Formula; Space group; Case; Theory; Remark; Mean atomic volume [A^3/atom]; observed
Ca2PH; P4/nmm; -; HSE; -; 19.0; -
TlIrCrO6; P312; -; SevenNet-0 (machine-learned potential); -; 12.4; -
Hf3Ge2; P4/mbm; at 5 GPa; GGA-PBEsol; -; 17.7; -
platinum monogermanide; P63/mmc; -; LAK; -; 17.8; PtGe (Pnma): volume 16.14 Å³/atom (diffraction)
V2Ir3Zn; P4/mmm; at 4.5 GPa; PET-MAD-S 1.6 (machine-learned potential); -; 13.4; -
In4BiS3; I4/mmm; -; PET-MAD-S 1.6 (machine-learned potential); -; 24.9; -
InAl5P2As4; P3m1; -1.5% biaxial strain in the (0001) plane; r²SCAN; -; 22.4; -
C14H10Cl4FeO2S7; P-1; at 4 GPa; MACE-MPA-0+D3(BJ) (machine-learned potential); -; 12.3; C14H10Cl4FeO2S7 (P-1) at ambient pressure: volume 14.71 Å³/atom (296 K, diffraction)
La2Ir3PdSi4; P-4m2; -; GGA-PBEsol; -; 17.5; -
Ta3VC4; Pm-3m; +0.8% uniaxial strain along [001]; GGA-PBEsol; -; 10.6; -
AgNa2Cl3; P-3m1; -; PET-OMAD-S (machine-learned potential); -; 21.4; -
LaOs2In2B; P4/mmm; -; r²SCAN; -; 18.8; -
ScTa5; C2/m; -; MACE-MPA-0 (machine-learned potential); -; 18.8; -
Fe3Sn; Pm-3n; -; GGA-PBEsol; -; 13.5; Fe3Sn (P63/mmc): volume 13.98 Å³/atom (diffraction)
Pd2CuAl; P4/mmm; -; rMS-RPBEl; -; 13.6; -
Ca3MgO12; C2; -; r²SCAN; -; 11.4; -
NbSn4; I-42m; -; r²SCAN; -; 25.2; -
Sc4LiAg3; P4/mmm; -; HSE; -; 20.4; -
D1a WNi4; -; -1.2% uniaxial strain along [110]; GGA-PBEsol; -; 11.2; unstrained WNi4 (I4/m): volume 11.67 Å³/atom (diffraction)
C2H6Cl2SO; P21; -; r²SCAN+D3(BJ); -; 12.7; -
Ge3Si4C3; R3m; +1.5% uniaxial strain along [11-20]; GGA-PBEsol; -; 14.9; -
Sn4Si7C; P3m1; -; GGA-PBEsol; -; 22.9; -
Si8Ge3C3Sn2; Pm; at 1.5 GPa; GGA-PBEsol; -; 17.5; -
Al2NbB4; Immm; -; PET-MAD-S 1.6 (machine-learned potential); -; 9.3; -
AlSH; P-6m2; -; r²SCAN; -; 11.0; -
ZrMo3S8; Imm2; -1% biaxial strain in the (010) plane; GFN1-xTB (tight binding); doubtful: it relaxed to a cell whose proportions differ from the given one's by over 8%; 18.4; -
TiGeO4; C2/m; C2/m order with 75% unlike pairs; MACE-MPA-0 (machine-learned potential); -; 11.4; -
potassium hexabromoplatinate(IV); P4/mnc; +0.75% biaxial strain in the (001) plane; GGA-PBEsol; -; 29.9; unstrained K2PtBr6 (Fm-3m): volume 30.80 Å³/atom (diffraction)
La2Ni3; Cmce; +2% uniaxial strain along [001]; MACE-MPA-0 (machine-learned potential); -; 19.5; unstrained La2Ni3 (Cmce): volume 19.68 Å³/atom (diffraction)
TiSnPt2S8; C2/m; +1.6% uniaxial strain along [001]; r²SCAN; -; 21.3; -
CaSnC2O6; R-3; -; GGA-PBEsol; -; 13.1; -
RuCuZn2; R-3m; -; r²SCAN; -; 13.2; -